Computed values

| Formula | Space group | Case | Theory | Result | experiment |
|---|---|---|---|---|---|
| TaN2F4 | P-1 | +1.5% uniaxial strain along [001] | rVV10 | lattice constant a 3.439 Å; lattice constant b 4.595 Å; lattice constant c 7.548 Å; density 3.977 g/cm³; mean distance to the nearest neighbour 1.727 Å; shortest distance from N to its first shell of neighbours 1.104 Å | - |
| MoGaO₄F | P4/nmm, no. 129 | - | HSE06 | lattice constant a 6.767 Å; lattice constant c 4.020 Å; density 4.486 g/cm³; mean distance to the nearest neighbour 1.802 Å; mean distance from Mo to its 4 nearest neighbours 1.748 Å | - |
| ordered Rb₀.₅K₀.₅MgSb | P4mm, no. 99 | - | r2SCAN | lattice constant a 4.853 Å; lattice constant c 8.450 Å; density 3.476 g/cm³; mean distance to the nearest neighbour 3.176 Å | - |
| ordered Sc₀.₅Al₀.₅N | P3m1, no. 156 | - | r2SCAN | lattice constant a 3.323 Å; lattice constant c 5.184 Å; density 3.348 g/cm³; mean distance to the nearest neighbour 1.939 Å; shortest distance from Al to its first shell of neighbours 1.874 Å; longest distance from Al to its first shell of neighbours 1.982 Å | - |
| Pt₂Ta | I4/mmm, no. 139 | - | r2SCAN | lattice constant a 3.393 Å; lattice constant c 8.445 Å; density 19.51 g/cm³; mean distance to the nearest neighbour 2.742 Å | - |
| NiYC₂ | Amm2, no. 38 | - | r2SCAN | lattice constant a 3.613 Å; lattice constant b 4.484 Å; lattice constant c 5.978 Å; density 5.885 g/cm³; mean distance to the nearest neighbour 1.824 Å | a = 3.573, b = 4.508, c = 6.035 Å (orthorhombic CeNiC2-type, Amm2 setting, powder XRD, on the paper's own axes) |
| TiAuAl2 | P4/mmm | - | r2SCAN | lattice constant a 4.050 Å; lattice constant c 3.831 Å; density 7.896 g/cm³; mean distance to the nearest neighbour 2.787 Å | - |
| CuAgBa₂ | R3m, no. 160 | - | r2SCAN | lattice constant a 4.637 Å; lattice constant c 25.12 Å; density 4.749 g/cm³; mean distance to the nearest neighbour 3.042 Å | - |
| Cu₂Ni₃Y | P6/mmm, no. 191 | -0.75% biaxial strain in the (0001) plane | r2SCAN | lattice constant a 4.871 Å; lattice constant c 3.945 Å; density 8.032 g/cm³; mean distance to the nearest neighbour 2.487 Å; shortest distance from Ni to its first shell of neighbours 2.422 Å; longest distance from Ni to its first shell of neighbours 2.436 Å | - |
| chromium | Im-3m, no. 229 | - | r2SCAN | lattice constant a 2.819 Å; density 7.708 g/cm³; mean distance to the nearest neighbour 2.441 Å; mean distance from Cr to its 8 nearest neighbours 2.441 Å | a = 2.88 Å, density = 7.1 g/cm³ (bcc, 293 K) |
| Au₂Pt | P-3m1, no. 164 | - | r2SCAN | lattice constant a 2.845 Å; lattice constant c 7.135 Å; density 19.56 g/cm³; mean distance to the nearest neighbour 2.845 Å; mean distance from Au to its 12 nearest neighbours 2.872 Å | - |
| zinc-blende AlAs | F-43m | - | r2SCAN | lattice constant a 5.677 Å; density 3.700 g/cm³; mean distance to the nearest neighbour 2.458 Å; shortest distance from As to its first shell of neighbours 2.458 Å; longest distance from As to its first shell of neighbours 2.458 Å | a = 5.662 Å, density = 3.73 g/cm³ (300 K) |
| L12 Cu₃Al | - | at 3 GPa | r2SCAN | lattice constant a 3.620 Å; density 7.619 g/cm³; mean distance to the nearest neighbour 2.560 Å; mean distance from the Al site to its 12 nearest neighbours 2.560 Å | - |
| Sc₂LaNO₂ | P-3m1, no. 164 | - | r2SCAN | lattice constant a 3.238 Å; lattice constant c 8.526 Å; density 5.895 g/cm³; mean distance to the nearest neighbour 2.274 Å | - |
| AlWMoTi₃ | I4/mmm, no. 139 | - | r2SCAN | lattice constant a 4.565 Å; lattice constant c 18.48 Å; density 7.768 g/cm³; mean distance to the nearest neighbour 2.712 Å | - |
| FrK4Br5 | Immm | +3.6% uniaxial strain along [010] | r2SCAN | lattice constant a 4.739 Å; lattice constant b 7.145 Å; lattice constant c 24.05 Å; density 3.177 g/cm³; mean distance to the nearest neighbour 3.315 Å; shortest distance from Fr to its first shell of neighbours 3.572 Å | - |